First-principles data

Q: What does DFT (r2SCAN) give for a sheet of MoSeTe (R3m) (2 layers) (remark: doubtful)?
A: The ionization energy is 5.62 eV.

Task: estimate the DFT-PBE result for the (100) surface of MgZnO2 (Pmn21) (5.0 Å film).
Answer: ionization energy 5.67 eV

Q: What does DFT-PBEsol give for the (11$\bar{2}$0) rhombohedral MgCdSTe surface (R3m) (slab thickness = 4.3 Å)?
A: The ionization energy is 6.03 eV.

Measurements on Sb2Se3 (orthorhombic, Pbnm setting, Pnma) find an ionisation energy of 5.13 eV ((100) face, XPS valence band edge and secondary electron cut-off).
Q: What does r2SCAN+D4 give for a nanosheet of rhombohedral Sb$_2$Se$_3$ (R$\bar{3}$m) (1 layer thick)?
A: The ionization energy is 5.57 eV.

Task: estimate the PBE+D3(BJ) result for the (110) surface of CdZnTe2 (I-42d) (11.1 Å film).
Answer: ionization energy 5.16 eV

Q: What does PBE+D3 give for the (11$\bar{2}$0) rhombohedral CdHgSeTe surface (R3m) (slab thickness = 8.9 Å)?
A: The ionization energy is 5.23 eV.

Task: estimate the rSCAN result for the (0001) hexagonal-diamond Ge surface (hydrogen-terminated film, 6.6 Å thick).
Answer: ionization energy 4.65 eV

Task: estimate the DFT-PBE result for a neutral Ge vacancy in a sheet of GeS (32-atom supercell).
Answer: ionization energy 5.17 eV

Q: What does HSE06@PBE give for the (010) orthorhombic ZrGeO$_4$ surface (Cmmm) (slab thickness = 16.7 Å)?
A: The ionization energy is 8.51 eV.

Task: estimate the RPBE result for the (11$\bar{2}$0) trigonal GeSiCSn surface (P3m1) (slab thickness = 3.7 Å).
Answer: ionization energy 4.69 eV

Task: estimate the PBE+D3(BJ) result for a sheet of Bi2Te2Se (R-3m) (2 layers).
Answer: ionization energy 5.05 eV

Task: estimate the PBE+D3(BJ) result for a sheet of In2SeS (R3m) (2 layers) (remark: doubtful).
Answer: ionization energy 5.68 eV